Simulation summary

formula & symmetry & case & method & remark & result & lab value \\
\hline
Mo4Ir2PtAg & Pmm2 & - & SevenNet-0 (machine-learned potential) & - & volume 15 Å³ per atom & - \\
ReWTe4 & P-6m2 & 1 + 1 superlattice & r2SCAN+rVV10 & - & formation energy per atom 0.0 eV atom⁻¹ & - \\
D022 NbAl3 & - & - & DFT (LDA) & - & DOS within ~0.4 eV of EF 0.182 states/eV per atom & - \\
hexagonal close-packed Nb & - & - & PET-MAD-S 1.6 (machine-learned potential) & - & volume 19 Å³ per atom & Nb (Im-3m): volume = 17.98 Å³/atom (diffraction) \\
HfTiRhAu3 & P4mm & 2 + 2 superlattice & DFT-r2SCAN & - & mass density 14.98 g/cc; average nearest-neighbor distance ⟨dNN⟩ 2.767 Å; a-axis lattice constant 3.441 Å; unit-cell edge length c 17.22 Å; average bond length from Hf to its 10 closest atoms 2.853 Å; average bond length from Ti to its 10 closest atoms 2.805 Å & - \\
monoclinic LaYTa2O8 & Cm, monoclinic & SL with (m, n) = (1, 1) & DFT-HSE06 & - & formation energy per atom -3.4 eV atom⁻¹ & - \\
LaIr2AsSi & I4mm & - & vdW-DF3-opt1 & doubtful: it includes the strain energy of another functional's geometry & formation energy per atom -0.9 eV atom⁻¹ & - \\
hexagonal Ag2CuNiIn4 & P-6m2, hexagonal & SL with (m, n) = (1, 1) & DFT-HSE06 & - & formation energy per atom 0.0 eV atom⁻¹ & - \\
tetragonal WSiO4 & I4_1md, tetragonal & - & DFT-r2SCAN & - & formation energy per atom -2.3 eV atom⁻¹ & - \\
hexagonal CoMoAs2 & P6_3/mmc, hexagonal & - & MACE-MPA-0 (machine-learned potential) & - & isotropic shear modulus μ (Hill approximation) 88.63 GPa; E_Hill 228.4 GPa; C11 248.0 GPa; C12 116.3 GPa; C13 145.0 GPa; C33 347.7 GPa & - \\
tetragonal Fe3CoAl2In2 & P4mm, tetragonal & SL with (m, n) = (2, 2) & TM & doubtful: it includes the strain energy of another functional's geometry & formation energy per atom -0.1 eV atom⁻¹ & - \\
trigonal ordered K0.5Na0.5CuTe0.5Se0.5 & P3m1, trigonal & SL with (m, n) = (1, 1) & PET-OMAD-S (machine-learned potential) & - & isotropic shear modulus μ (Hill approximation) 21.30 GPa; E_Hill 53.36 GPa; frequency of the highest optical mode at Γ in the computed cell 235.2 cm⁻¹; VRH Poisson's ratio 0.253; isotropic aggregate VP 3.725 km/s; vt (polycrystal) 2.143 km/s & - \\
tetragonal MnCoZn2 & P4/mmm, tetragonal & - & DFT-PBEsol & - & magnetic moment per atom 1.1 μ_B/atom & - \\
trigonal ordered ZrSnS2.5SeTe0.5 & P3m1, trigonal & SL with (m, n) = (4, 4) & r2SCAN+D3(BJ) & - & DOS within ~0.4 eV of EF 0.155 states/eV per atom & - \\
Rh2CoAl3 & Cmmm & - & TASK & - & calculated bandgap energy 0.0 eV & - \\
monoclinic NiPtAu2Ag4 & Pc, monoclinic & SL with (m, n) = (2, 2) & DFT-PBEsol & - & volume 16 Å³ per atom & - \\
tetragonal Ga2VPO8 & P-4, tetragonal & SL with (m, n) = (2, 2) & DFT-HSE06 & - & volume 17 Å³ per atom & - \\
monoclinic ordered MgSn0.5Si0.5N2 & Pm, monoclinic & SL with (m, n) = (2, 2) & PET-OMAD-S+D3(BJ) (machine-learned potential) & - & volume 12 Å³ per atom & - \\
monoclinic Mg2Cd4S4TeSe & Cm, monoclinic & - & DFT-HSE06 & - & a-axis lattice constant 7.324 Å; unit cell dimension b 12.64 Å; unit-cell edge length c 7.322 Å; mass density 4.326 g/cc; average nearest-neighbor distance ⟨dNN⟩ 2.519 Å; conventional unit cell angle β 109.3 degrees & - \\
monoclinic ordered In0.5Ga0.5As0.25P0.25Sb0.5 & P2, monoclinic & SL with (m, n) = (1, 1) & SevenNet-0 (machine-learned potential) & - & vt (polycrystal) 1.772 km/s; Debye temperature (elastic) 192.8 K & - \\
tetragonal ordered RuCoCuAl0.5Ga0.5 & P4mm, tetragonal & SL with (m, n) = (2, 2) & DFT-PBEsol & - & mass density 9.339 g/cc; average nearest-neighbor distance ⟨dNN⟩ 2.478 Å; a-axis lattice constant 2.920 Å; unit-cell edge length c 22.69 Å; average bond length from Al to its 14 closest atoms 2.675 Å; average bond length from Ga to its 14 closest atoms 2.675 Å & - \\
orthorhombic Co3Ru3Al5Ge & Cmmm, orthorhombic & SL with (m, n) = (2, 2) & v2-sregTM & - & DOS within ~0.4 eV of EF 0.513 states/eV per atom; spin polarization around the Fermi energy 11.09 %; maximum spin magnetic moment on a single atom 0.326 μ_B & - \\
orthorhombic Ru6Al5Ge & Cmmm, orthorhombic & - & AM05 & doubtful: it includes the strain energy of another functional's geometry & formation energy per atom -0.6 eV atom⁻¹ & - \\
Cs2Zn2AsP & P-6m2 & 1 + 1 superlattice & DFT-r2SCAN & - & volume 29 Å³ per atom & - \\
monoclinic GaVO4 & P2/c, monoclinic & - & PBEsol+DMFT & - & max. long-lived d moment (PM state) 0.000 μ_B; largest unscreened (instantaneous) d-shell local moment 1.446 μ_B & - \\
trigonal Zr6Ge2N & P-31m, trigonal & - & PET-MAD-S 1.6 (machine-learned potential) & - & volume 21 Å³ per atom & - \\
Sr2Ag2Pd2ZnGe3 & P2 & 2 + 2 superlattice & DFT-HSE06 & - & calculated bandgap energy 0.0 eV & - \\
LaAuIn3 & I4mm & - & vdW-DF3-opt1 & - & volume 25 Å³ per atom & - \\
trigonal Zr2CuAsP & P3m1, trigonal & SL with (m, n) = (2, 2) & DFT-r2SCAN & - & mass density 6.761 g/cc; average nearest-neighbor distance ⟨dNN⟩ 2.495 Å; a-axis lattice constant 3.845 Å; unit-cell edge length c 13.50 Å; average bond length from As to its 3 closest atoms 2.484 Å; average bond length from P to its 3 closest atoms 2.411 Å & - \\
NiAgIn4 & P4/mbm & 2 + 2 superlattice & DFT-PBEsol & - & DOS within ~0.4 eV of EF 0.432 states/eV per atom & - \\
orthorhombic WRh & Pmma, orthorhombic & - & DFT-r2SCAN & - & DOS within ~0.4 eV of EF 0.718 states/eV per atom & - \\
trigonal Hf3Zr3GeBi2 & P3, trigonal & SL with (m, n) = (2, 2) & DFT-r2SCAN & - & volume 22 Å³ per atom & - \\